DFT results

r2SCAN+rVV10 predicts that Ag<sub>15</sub>Cd<sub>8</sub>MoSi<sub>8</sub>Te<sub>8</sub>Se<sub>24</sub> (P1, No. 1) has a density of 5.66 g cm⁻³, an energy above the convex hull of competing phases of 115 meV atom⁻¹, a cohesive energy of 3.24 eV per atom and a DOS(E<sub>F</sub>) of 0.00 per eV per atom.

r2SCAN+rVV10 gives cubic indium(III) arsenide (F-43m, No. 216) a density of 5.60 g cm⁻³, an energy above the convex hull of competing phases of -274 meV atom⁻¹ and a cohesive energy of 3.21 eV per atom. Experiment gives InAs (F-43m) a density of 5.67 g/cm³ (cubic, 298 K) and a cohesive energy of 2.82 eV per atom (enthalpy of atomisation).

DFT-r2SCAN predicts that Mn<sub>2</sub>CoSi (P4/nmm, No. 129) has a formation energy from the elements of -0.36 eV per atom.

r2SCAN+D4 gives β-aluminium telluride a formation energy from the elements of -0.54 eV per atom. When Al2Te3 (phase not stated) is measured, the formation enthalpy is -78 kcal/mol (298 K, combustion microbomb calorimetry).

r2SCAN+U with independent particles and HSE06's gap, at long wavelengths predicts that CoSc<sub>2</sub>O<sub>4</sub> (Fd-3m, No. 227) (gap: HSE06, wavelength: 589, thickness: 500) has a zero-frequency IPA refractive index n(0) of 1.97 and a zero-frequency birefringence at the independent-particle level of 0.001.

DFT-HSE06 gives Bi<sub>2</sub>NiO<sub>6</sub> (P4<sub>2</sub>/mnm, No. 136) a maximum local magnetic moment of 1.72 Bohr magnetons, a saturation magnetic polarisation J<sub>s</sub> of 0.00 T and a min(E<sub>non</sub>-FM) − E<sub>FM</sub> of -8 meV per magnetic atom.

DFT-r2SCAN gives Mg<sub>4</sub>Al<sub>6</sub>O<sub>13</sub> (I-43m, No. 217) a bulk elastic modulus of 115 GPa.

DFT-r2SCAN gives Bi<sub>12</sub>HfO<sub>20</sub> (I23, No. 197) a G of 33 GPa and an E of 83 GPa.

r2SCAN+rVV10 predicts that Mg<sub>4</sub>Te<sub>3</sub>Se (I-42m, No. 121) has a formation energy from the elements of -1.12 eV per atom.

DFT-r2SCAN gives Sc2ZrWRu4 (R-3m) a volume per atom of 16.1 Å³/atom.

DFT-HSE06 predicts that BiCuO<sub>2</sub> (C2/c, No. 15) has a net magnetization of 0.00 μB per atom.

a learned potential (on structures that it relaxed and DFT didn't) predicts that Nb<sub>4</sub>Al<sub>4</sub>Si<sub>4</sub>C<sub>11</sub> (R-3m, No. 166) (ion: Cu, by: interstitial, directions: 1) has a lowest barrier to long-range interstitial Cu migration from a machine-learned interatomic potential of 0.58 eV.

r2SCAN+U predicts that Cs<sub>2</sub>K<sub>5</sub>Mo<sub>3</sub>O<sub>13</sub> (P2/c, No. 13) has a volume per atom of 20.8 Å³/atom.

DD-r2SCANH with spin-orbit coupling gives CaGaAlSiN<sub>4</sub> (P3<sub>1</sub>, No. 144) a calculated bandgap energy of 4.94 eV.

r2SCAN+rVV10 gives the (201) surface of Li2Ag8Pb5Mg5S20 (C2) a surface energy per unit area of 0.50 J/m².

SCAN predicts that MgRhVO4 (Imma) has a calculated bandgap energy of 0.93 eV.

DFT-r2SCAN gives Sr6Ta5O18 (R-3) a maximum local magnetic moment of 0.19 Bohr magnetons, a saturation magnetic polarisation J<sub>s</sub> of 0.03 T and a magnitude of the spin polarisation of the Fermi-level density of states of 29 %.

G0W0 with spin-orbit coupling predicts that B3 beryllium telluride has a calculated bandgap energy of 2.94 eV. Experiment gives BeTe (F-43m) a band gap of 2.8 eV (zinc blende, 300 K, indirect, optical reflection).

DFT-r2SCAN gives a neutral N vacancy in Hf3Zr5N2 (Ibam) (N-rich) a defect formation energy of 3.82 eV.

DFT-r2SCAN predicts that TlCoFe₂Te₃ (P2₁/m, monoclinic) has a formation energy from the elements of -0.15 eV per atom.

DFT-r2SCAN predicts that LiBa<sub>3</sub>SbO<sub>6</sub> (01-12) (R-3c, No. 167) has a surface energy per unit area of 0.85 J/m².

r2SCAN+rVV10 gives AgSbS (Pnma, No. 62) a net magnetization of 0.00 μB per atom.

DFT-r2SCAN gives WIr<sub>7</sub> (Fm-3m, No. 225) a formation energy from the elements of -0.15 eV per atom.

r2SCAN+rVV10 gives potassium tetrathiovanadate(V) (K<sub>3</sub>VS<sub>4</sub>) (Pnma, No. 62) a volume per atom of 26.9 Å³/atom. Experiment gives K3VS4 (Pnma) a volume of 27.56 Å³/atom (diffraction).

r2SCAN+rVV10 gives U(HPO3)2 (P-3m1) an exfoliation energy normalised by in-plane area of 17.6 meV/Å^2.

DFT-r2SCAN predicts that TaSi<sub>2</sub>P<sub>4</sub> (0001) (P6<sub>3</sub>/mmc, No. 194) has a work function Φ of 5.48 eV.

DFT-r2SCAN predicts that chalcopyrite copper aluminum sulfide has a volume per atom of 18.4 Å³/atom. Experiment gives it a volume of 18.38 Å³/atom (diffraction).

DFT-HSE06 predicts that RbK₆Li₅Ba₅Zn₆GeF₃₆ (Cm) has a calculated smallest direct band-gap energy E<sub>g</sub>,dir of 5.46 eV.

r2SCAN+rVV10 gives CdZnTe<sub>2</sub> (110) (Pna2<sub>1</sub>, No. 33) a surface energy per unit area of 0.37 J/m².

DFT-r2SCAN predicts that Bi<sub>3</sub>SnTa<sub>3</sub>WO<sub>16</sub> (P-1, No. 2) has a bulk elastic modulus of 99 GPa.

DFT-r2SCAN gives NaCa<sub>3</sub>Dy<sub>2</sub>Ru<sub>6</sub>Si<sub>6</sub> (P4mm, No. 99) a density of 5.58 g cm⁻³, an energy above the convex hull of competing phases of 18 meV atom⁻¹ and a DOS(E<sub>F</sub>) of 0.46 per eV per atom.

DFT-r2SCAN gives Sr<sub>23</sub>SiO<sub>24</sub> (Amm2, No. 38) a net magnetization of 0.00 μB per atom.